## thallium tetrafluoroaluminate (I4/mcm)
DFT (r2SCAN) results
density: 6.20 g cm⁻³
formation energy with respect to competing phases: -20 meV/atom
atomisation energy per atom: 4.78 eV per atom
measured: TlAlF4 (tetragonal, P4/mmm): density = 6.09 g/cm³

## RuAsSe (P21/c)
hybrid DFT (HSE06) results
calculated electronic band gap: 1.24 eV

## 1.7 µm of Ga2AsP, doped to 1e15 cm⁻³
VASP (mBJ) results
reverse breakdown voltage V_BR: 75.1 V
threshold for impact ionisation by electrons: 3.16 eV
electron v_d at breakdown: 0.580 10⁷ cm/s

## rubidium magnesium chloride (P63/mmc), ion: Ni2+, site: Mg
NEVPT2 results
Ni²⁺ ³T_2 absorption band energy: 0.93 eV
d–d excitation energy to the ³T_1(F) state of nickel(II): 1.59 eV
energy of the ³T_1(³P) absorption band of Ni²⁺: 3.16 eV

## BaIn2O4 (P21/m)
DD-r²SCANH with spin-orbit coupling results
DD-r2SCANH minimum direct gap minus fundamental gap: 0.03 eV

## NaTh4Ni4 (Pmmn), (001) surface
r²SCAN+rVV10 results
workfunction: 2.87 eV

## 3R-molybdenum diselenide (R3m)
optB86b-vdW results
calculated electronic band gap: 0.85 eV
measured: MoSe2 (3-layer polytype, R3m): optical gap = 1.4 eV (nanostructure, 2 layers, 4 K, photoluminescence)

## CsRh2B2 (I4/mmm)
r²SCAN+rVV10 results
density: 5.97 g cm⁻³
formation energy with respect to competing phases: 94 meV/atom
atomisation energy per atom: 5.26 eV per atom
electronic density of states at the Fermi level N(E_F): 0.25 per eV per atom